Calculated properties

Compound  Space group  Method  Polycrystalline longitudinal sound velocity [km s⁻¹]  S-wave velocity of the polycrystalline material [km s⁻¹]  Debye temperature (elastic) [K]  experimental value
CdSe  Fm-3m  DFT-r2SCAN  4.097  2.208  257.9  CdSe (P63mc): longitudinal speed of sound 3.86 km/s (300 K), transverse speed of sound 1.54 km/s (300 K), Debye temperature 182 K